DFT-LDA gives AgTi6Ge (space group P-6m2, #187) (remark: doubtful: the average over energy may be far from the value at the Fermi level itself, and can even change the other way) a density of states within about 0.2 eV of the Fermi level of 1.165 states/eV per atom. r²SCAN+SOC gives V3W2 (space group Fmmm, #69) a density of states within about 0.2 eV of the Fermi level of 1.005 states/eV per atom. r2SCAN meta-GGA predicts that AlNiRuNb (space group P4mm, #99) has a formation energy of -0.45 eV per atom. r²SCAN+D3(BJ) gives In2Bi2Te5 (space group P-3m1) a formation energy of -0.31 eV per atom. DFT (PBEsol) gives La4Se3S (space group Pm-3m) a lowest optical phonon at the zone centre (negative if imaginary) of 68.52 cm⁻¹, an electron-phonon coupling constant λ of 0.380 and an electrons' mean free path at 300 K of 7.255 nm. r2SCAN meta-GGA gives TlPS3 (space group Immm) a volume of 25.6 Å³ per atom. Measurements on it find a volume of 24.65 Å³/atom (diffraction). DFT-LDA gives Hg4MgO5 (space group I4/m, #87) a density of states within about 0.2 eV of the Fermi level of 0.319 states/eV per atom. BEEF-vdW predicts that PtTi3S4Se2Te2 (space group P1, #1) has a formation energy of -0.92 eV per atom. LAK predicts that AuBa2N (space group R-3m, #166) has a theoretical smallest direct gap of 1.023 eV. PBEsol+SOC predicts that AgZnPd6Fe4 (space group I4/mmm, #139) has a net magnetic moment of 1.14 μB per atom. MACE-MPA-0+D3(BJ) (machine-learned potential) predicts that TiZrSnS6 (space group Cm) (-0.8% biaxial strain in the (001) plane) has an energy relative to the unstrained cell of 0.930 meV/atom and a mean in-plane stress, positive in tension of -0.913 GPa. vdW-DF2 predicts that D022 Ni3W has a formation energy of -0.06 eV per atom.